[GGA-PBE] SiGeO4 in Cmmm: theoretical smallest direct gap = 3.098 eV
[PBE0@PBE] paraelectric LiNbO3 in R-3c, -1.5% biaxial strain in the (11-20) plane: theoretical smallest direct gap = 5.252 eV [experiment: unstrained LiNbO3 (R3c): smallest direct gap 4.12 eV (optical absorption)]
[DFT-LDA] GeSc4Te7 in P-3m1: theoretical smallest direct gap = 0.991 eV
[GLLB-SC] MgZnAsCl, 2D sheet, biaxially strained in plane by -0.5%: theoretical smallest direct gap = 2.281 eV
[HSE06@PBE] Lu2Ge2O5 in P-3m1: theoretical smallest direct gap = 1.942 eV
[MS2] TlAuSnF6 in P3m1: theoretical smallest direct gap = 1.964 eV
[PW91] Ga2SeS, sheet: theoretical smallest direct gap = 2.078 eV
[GGA-PBE] marcasite-type RuSb2 in Pnnm (remark: doubtful: the gap is so narrow that the bands may be crossed or inverted): theoretical smallest direct gap = 0.500 eV [experiment: smallest direct gap 0.79 eV (orthorhombic marcasite-type, single crystal, along c, infrared reflectivity)]
[HSE] Ca2TiSnO6 in P4/mmm: theoretical smallest direct gap = 3.988 eV
[HSE06@PBE] InGa3Se3S in P3m1: theoretical smallest direct gap = 1.404 eV
[AM05] wurtzite CdS in P63mc: theoretical smallest direct gap = 1.169 eV [experiment: band gap 2.42 eV]
[HSEsol] SiSn in P63mc: theoretical smallest direct gap = 0.703 eV
[GGA-PBE] monoclinic ZrO2: theoretical smallest direct gap = 3.710 eV [experiment: smallest direct gap 5.3 eV (monoclinic, electron energy loss spectroscopy)]
[PBE0@PBE] MgCdTe2 in P-4m2, +2.4% uniaxial strain along [001], other dimensions held: theoretical smallest direct gap = 2.831 eV
[r2SCANh] Ba2BiTaO6 in Pmm2, on the lattice of Pb2BiTaO6: theoretical smallest direct gap = 3.162 eV [experiment: Ba2BiTaO6 (R-3): band gap 3.2 eV (film, 40 nm, optical absorption)]
[GGA-PBEsol] ZnHfO3 in R3c: theoretical smallest direct gap = 3.536 eV
[PW91] Ba2ZrSnO6 in P4/mmm, P = 10 GPa: theoretical smallest direct gap = 2.857 eV [experiment: BaZr0.5Sn0.5O3 (alloy, Pm-3m) at ambient pressure: band gap 4.2 eV (UV-vis diffuse reflectance at room temperature)]
[PBE0] MgZnTe2 in P3m1: theoretical smallest direct gap = 2.926 eV
[HSE06@PBE] Mo4S3Se5 in P3m1, ordered, space group P3m1, 10% unlike pairs: theoretical smallest direct gap = 1.563 eV
[GGA-PBEsol] 2H-GaP, uniaxial strain ε = -0.5% along [11-20]: theoretical smallest direct gap = 1.306 eV [experiment: GaP (P63mc): band gap 2.19 eV (nanostructure, film, 10 K, photoluminescence excitation)]
[DFT-LDA] TiSn2S4Se2 in P-3m1, (0001) biaxial strain, ε = +1.6% (remark: doubtful: the gap is so narrow that the bands may be crossed or inverted): theoretical smallest direct gap = 0.168 eV
[GW (G₀W₀@PBEsol)] RuSe2 in Pnnm: theoretical smallest direct gap = 1.090 eV
[HSE06@PBE] anti-K2NiF4-type Sr4P2O, under biaxial strain of +4.5% in the (001) plane, other dimensions fixed: theoretical smallest direct gap = 1.905 eV
[HSE06@PBE] ZrTe2I2, 2D sheet: theoretical smallest direct gap = 1.894 eV
[optB88-vdW] WMoTe4 in P-6m2, P = 4 GPa: theoretical smallest direct gap = 0.983 eV
[PW91] LiBiI4 in Imma, (001) biaxial strain, ε = -0.5%: theoretical smallest direct gap = 1.821 eV
[HSE06@PBE] 2H-LiNbS2, P = 2 GPa: theoretical smallest direct gap = 2.043 eV
[DFT-LDA] WMoSe2Te2 in P-6m2, uniaxial strain ε = +1% along [11-20]: theoretical smallest direct gap = 0.640 eV
[HSE] cubic PbTiO3 in Pm-3m, optimized from Pm-3m input geometry: theoretical smallest direct gap = 2.737 eV
[HSE06@PBE] alpha-MgCl2 in R-3m, +3% biaxial strain in the (0001) plane: theoretical smallest direct gap = 6.525 eV [experiment: unstrained MgCl2 (R-3m): band gap 9.2 eV]
[HSE03] Sc2InGaO6 in R3, -1.5% uniaxial strain along [1-100]: theoretical smallest direct gap = 4.723 eV
[DFT-LDA] PbMg5S3Se3 in Cm, P = 2 GPa: theoretical smallest direct gap = 2.438 eV